{"compound": "wurtzite CdSe", "space_group": "P63mc", "lab value": "volume = 28.05 Å³/atom (diffraction)", "method": "r²SCAN", "average volume per atom [Å^3/atom]": 29}
{"compound": "layer of MgCd3SSe3 on +0%-strained GaIn3As4, starting with the cation plane", "method": "VASP (PBE)", "remark": "positive if it keeps its carrier in the second material", "valence-band offset ΔEv [eV]": 1.33, "CBM offset [eV]": 0.0605}
{"compound": "ZrIr5Al2", "space_group": "P4/mmm", "system": "(112) surface", "method": "r²SCAN", "work function [eV]": 4.9}
{"compound": "KBaSb", "space_group": "P6_3/mmc, No. 194", "method": "r²SCAN+rVV10", "computed energy band gap [eV]": 0.6}
{"compound": "(110) KIn3Cl4 surface", "space_group": "P2_1/m, No. 11", "method": "r²SCAN+rVV10", "E_surf [J m⁻²]": 0.2}
{"compound": "SrAgBi", "space_group": "P6_3/mmc, No. 194", "lab value": "volume = 29.10 Å³/atom (diffraction)", "method": "GGA-PBEsol", "average volume per atom [Å^3/atom]": 29}
{"compound": "Os3Pt overlayer on Os(0001) (150 °C, 100 Pa)", "method": "RPBE", "E_exch with layer 2 (minimum) [eV]": 1.27, "activation energy for O + H [eV]": 1.70, "energy barrier for the OH + H reaction [eV]": 0.94}
{"compound": "1:1:1 H/I/OH-terminated Si(111) surface (ε = −2%)", "method": "Our DFT code (r²SCAN)", "ionisation potential Ip [eV]": 4.94, "Eea [eV]": 4.40}